1. Rb2PdI2Br4 [I4/mmm], Se substituting for Br, 1 in 16: HSE06 hybrid DFT (remark: doubtful: it includes the strain energy of another functional's geometry) energy of substitution 1.69 eV
2. La$_6$IrO$_{12}$ [No. 148]: HSE06 hybrid DFT computed largest spacing between adjacent energy levels near the Fermi level 2.636 eV, computed occupied-unoccupied gap 2.286 eV, largest local spin magnetic moment μ$_{spin}$ 1.492 Bohr magnetons
3. Ca$_2$LaTaO$_6$ [No. 12], (010)-oriented surface, 11.7 Å film: HISS computed VBM–CBM gap 4.76 eV
4. Ca4Tl4S4BrCl3 [R3m]: r²SCAN+rVV10 electron band mass 1.14 mₑ
5. Zn$_6$S$_2$Se$_3$Te [No. 115], neutral Te antisite on the Se site (site 1 of 2), 24-atom cell, from the pure elements: MS-B86bl (remark: doubtful: it includes the strain energy of another functional's geometry) ΔE$_f$ 0.59 eV
6. Cd$_2$In$_2$O$_5$ [No. 160], neutral native Cd interstitial, 36-atom cell, from the pure elements: DFT-LDA (remark: doubtful: it includes the strain energy of another functional's geometry) ΔE$_f$ 1.53 eV
7. VSi$_2$O$_6$ [No. 15]: HSE06 hybrid DFT (remark: doubtful: it includes the strain energy of another functional's geometry) enthalpy of formation -2.75 eV per atom
8. Ta$_9$Nb$_2$ [No. 12]: r²SCAN+SOC average volume per atom 18.1 Å^3/atom
9. BaZnIn3 [I4mm], (100) surface, 4.7 Å film: DFT (PBEsol) DOS within ~0.2 eV of E$_F$ 0.580 states/eV per atom
10. Ba$_2$Au$_6$ZnGa [No. 166], Cd-for-Ga substitution, 1 in 4: r²SCAN+SOC DOS within ~0.4 eV of E$_F$ 0.398 states/eV per atom
11. ZrSc3Co8Al4 [Pm-3m]: HSE12s DOS within ~0.4 eV of E$_F$ 0.375 states/eV per atom, largest local spin magnetic moment μ$_{spin}$ 1.887 Bohr magnetons
12. CuBiSeTe [R-3m], sheet, 1 layer: r²SCAN+rVV10 ionisation energy 5.23 eV
13. SrNiGe$_2$ [No. 166]: MACE-MPA-0 (machine-learned potential) enthalpy of formation -0.51 eV per atom
14. MgLa2Sn9 [P4/mmm], neutral Mg-on-Sn antisite (site 2 of 4), 24-atom cell, from the pure elements: PET-OMAD-S (machine-learned potential) ΔE$_f$ -0.06 eV
15. CsLaTe$_2$ [No. 160], S-for-Te substitution (site 1 of 2), 1 in 14: r²SCAN+D4 energy of substitution -0.79 eV
16. TaNb$_3$Sn$_2$O$_{12}$ [No. 1]: AM05 (remark: doubtful: it includes the strain energy of another functional's geometry) ΔH$_{mix}$ relative to Ta$_2$SnO$_6$ (C2/c) and Nb$_2$SnO$_6$ (C2/c) 0.122 meV per atom
17. β-TiCu$_4$: PET-MAD-S 1.6 (machine-learned potential) enthalpy of formation -0.09 eV per atom [experimental value: formation enthalpy -27.65 kJ/mol (calorimetry)]
18. LaTi$_2$Rh$_2$ [No. 139], neutral La antisite on the Ti site, 25-atom cell: DFT (PBEsol) DOS within ~0.4 eV of E$_F$ 0.884 states/eV per atom
19. Mg$_2$RhSi [No. 194], (10$\bar{1}$0)-oriented surface, 10.8 Å film: HISS computed VBM–CBM gap 0.00 eV
20. monoclinic Li2ZnGeS4 [Pc, No. 7], indium dopant on a germanium site, 1 in 4: HSE06 hybrid DFT computed largest spacing between adjacent energy levels near the Fermi level 3.660 eV, computed occupied-unoccupied gap 0.000 eV [experimental value: undoped Li2ZnGeS4 (β, monoclinic, Pc): band gap 3.49 eV]
21. Ba$_2$SrLaRuZnO$_8$ [No. 38]: SevenNet-0 (machine-learned potential) (remark: doubtful: the cell and its end members may not have kept one structure) ΔH$_{mix}$ relative to Sr$_3$LaRuZnO$_8$ (Amm2) and Ba$_3$LaRuZnO$_8$ (Amm2) 17.24 meV per atom
22. WMo$_5$N$_3$ [No. 156], neutral Mo antisite on the W site, 36-atom cell: DFT (PBEsol) DOS within ~0.4 eV of E$_F$ 0.574 states/eV per atom
23. Y$_2$Rh$_2$Zn [No. 71], (010)-oriented surface, 8.7 Å film: r²SCAN+D3(BJ) work function φ 3.44 eV
24. La$_2$AuAl$_6$Ge$_4$ [No. 166], (10$\bar{1}$1)-oriented surface, 3.7 Å film: GAM (remark: doubtful: it includes the strain energy of another functional's geometry) surface formation energy 0.66 J/m^2